PbO [Cmcm] by DFT-r2SCAN → magnetization M 0.00 μB/atom
HfMo<sub>4</sub>Si<sub>3</sub> [C2/m] by DFT-PBE → modulus of rigidity (G) 108 GPa, Young modulus 278 GPa
RbBiF4 [P-3m1] by DFT-HSE06 → computed band gap 6.16 eV
Ca<sub>2</sub>NiTeO<sub>6</sub> [P2<sub>1</sub>/c] by r2SCAN+U → mean atomic volume 11.6 A^3/atom
Ca2BN2(N3) [P2/m] by DFT-r2SCAN → density 2.27 g/cc, cohesive energy (E<sub>coh</sub>) 5.07 eV atom⁻¹
CuNiF6 [P-1] by DFT-r2SCAN (remark: the magnetic order is undecided) → magnetization M 0.12 μB/atom
Na<sub>6</sub>Ni<sub>5</sub>Mn<sub>6</sub>O<sub>21</sub>(O<sub>2</sub>) [P1] by r2SCAN+U → formation enthalpy -1.62 eV atom⁻¹
La<sub>2</sub>Ni<sub>2</sub>Cl [P-6m2] by r2SCAN+rVV10 → density 6.21 g/cc, energy above the convex hull of competing phases -9 meV/atom, cohesive energy (E<sub>coh</sub>) 4.92 eV atom⁻¹, total DOS at the Fermi energy 0.87 per eV per atom
Cd<sub>3</sub>Sb<sub>2</sub> [P2<sub>1</sub>/m] by DFT-HSE06 → computed direct gap E<sub>g</sub>^dir 0.33 eV
Sr<sub>2</sub>SiO<sub>4</sub> [I4/mmm] by r2SCAN+rVV10 → magnetization M 0.00 μB/atom
NaSiBO<sub>4</sub> [P6<sub>3</sub>] by DFT-r2SCAN → formation enthalpy -2.71 eV atom⁻¹
MgRuSn<sub>4</sub> [I4/mcm] by DFT-r2SCAN → mean atomic volume 21.6 A^3/atom [measured: volume = 21.21 Å³/atom (diffraction)]
chalcopyrite CuGaS<sub>2</sub> [I-42d] by r2SCANh → formation enthalpy -0.76 eV atom⁻¹
Ca<sub>2</sub>NiMnO<sub>6</sub> [R3], element: Li by r2SCAN+U → average binding energy E<sub>b</sub> of Li in the voids of the host lattice 3.37 eV atom⁻¹, average Li insertion potential vs. Li metal 3.37 V, volumetric swelling on lithium uptake 3.4 %, ΔE vs. competing phases (Li-filled host) 93 meV/atom, mean potential for lithium intercalation 3.37 V
LiCu<sub>2</sub>Ge [Fm-3m], metal: Li, role: anode by DFT-r2SCAN → V<sub>avg</sub> (vs. Li, lower cutoff 0.05 V) 0.29 V, specific capacity for lithium down to 0.05 V 486 mAh/g, ΔV/V<sub>0</sub> after Li uptake to a lower cutoff of 0.05 V 134 %
KAgCrO<sub>4</sub> [Imma] by r2SCAN+U → formation enthalpy -1.53 eV atom⁻¹
RbCaAlF<sub>6</sub> [F-43m], start: r²SCAN by GW (G0W0 from r2SCAN) → computed band gap 12.19 eV
CaO<sub>2</sub> [Pa-3] by G0W0 with the Bethe-Salpeter equation (from r2SCAN) → lowest direct excitonic transition energy from G₀W₀ and the Bethe–Salpeter equation 4.50 eV, computed electron–hole binding energy counted in the optical gap E<sub>opt</sub> 2.64 eV
LaNiBi<sub>2</sub> [P4/nmm] by DFT-r2SCAN → formation enthalpy -0.62 eV atom⁻¹
wurtz-stannite Ag<sub>2</sub>CdGeS<sub>4</sub> by DFT-r2SCAN → formation enthalpy -0.45 eV atom⁻¹
KLaCo<sub>2</sub>O<sub>5</sub> [P4/mmm] by r2SCAN+U → mean atomic volume 13.0 A^3/atom
GdCo<sub>2</sub>Be<sub>2</sub> [I4/mmm] by DFT-r2SCAN → bulk modulus 109 GPa
TaOsSi [P-62m] by DFT-r2SCAN → density 14.98 g/cc, energy above the convex hull of competing phases 29 meV/atom, cohesive energy (E<sub>coh</sub>) 7.49 eV atom⁻¹, total DOS at the Fermi energy 0.72 per eV per atom
TiTaGaC [P6<sub>3</sub>mc] by DFT-r2SCAN → magnetization M 0.00 μB/atom
EuNiAs [P63/mmc] by DFT-r2SCAN → density 7.88 g/cc, energy above the convex hull of competing phases -18 meV/atom, cohesive energy (E<sub>coh</sub>) 4.21 eV atom⁻¹, total DOS at the Fermi energy 1.19 per eV per atom
Sr11Cu2S7 [R3m] by DFT-r2SCAN → computed band gap 0.00 eV
Li<sub>4</sub>CoF<sub>7</sub> [F-43m] by r2SCAN+U → formation enthalpy -2.81 eV atom⁻¹
Ti<sub>5</sub>Nb<sub>7</sub>Cu<sub>2</sub> [P4mm] by DFT-r2SCAN → formation enthalpy 0.01 eV atom⁻¹
LiUO<sub>3</sub> [R3c] by r2SCAN+U → magnetization M 0.00 μB/atom
Pt4Se3Br2 [I-4m2] by r2SCAN+rVV10 → magnetization M 0.00 μB/atom
Na<sub>2</sub>MgSc<sub>2</sub>S<sub>5</sub> [R3m] by r2SCAN+rVV10 → mean atomic volume 19.6 A^3/atom
BeCO3 [P213] by DFT-r2SCAN → r2SCAN-calculated ε<sub>inf</sub> 1.86